Calculations on NaNdS2 in R-3m (+1% biaxial strain in the (0001) plane) with PBE yield a unit cell dimension a of 4.172 Å, a lattice constant c of 19.73 Å, a crystallographic density D_x of 3.876 g/cc, a mean NN distance of 2.878 Å, a minimum first-shell distance around Nd of 2.838 Å and a maximum first-shell Nd–neighbour separation r_max of 2.838 Å. Experimentally, unstrained NaNdS2 (R-3m) has a = 4.089, c = 20.024 Å (powder, diffraction).

With B3LYP, we obtain for O₈SiTiZr₂ in I4̄m2 (+1% equibiaxial strain in (001)) a calculated band gap of 5.45 eV.

Calculations on AlN₂Nb in P6̄ with SevenNet-l3i5 (machine-learned potential) yield an elastic stiffness constant C44 of 71.15 GPa.

With r2SCAN+D3(BJ), we obtain for bismuth monochloride in C2/m a lowest optical-branch frequency at the BZ center (negative for an imaginary mode) of 30.36 cm-1.

With PET-MAD-S 1.6 (machine-learned potential), we obtain for indium phosphide in Immm an atomic volume of 20.7 A^3/atom. Experiment gives InP (F-43m) a volume of 25.27 Å³/atom (diffraction).

Calculations on MgMnOS in Cm (+2.4% uniaxial strain along [100]) with PBE yield a largest atomic spin magnetic moment of 4.125 Bohr magnetons, a strain energy per atom of 2.205 meV atom⁻¹ and a uniaxial stress σ (positive in tension) of 2.216 GPa.

Calculations on hexagonal lanthanum oxysulfide with PBE0 yield a calculated direct gap E_g,dir of 5.205 eV.

With HSEsol, we obtain for Al₈As₇Sb in Pm ([010] axis strained by +2.4%, remaining dimensions unchanged) a calculated band gap of 1.87 eV.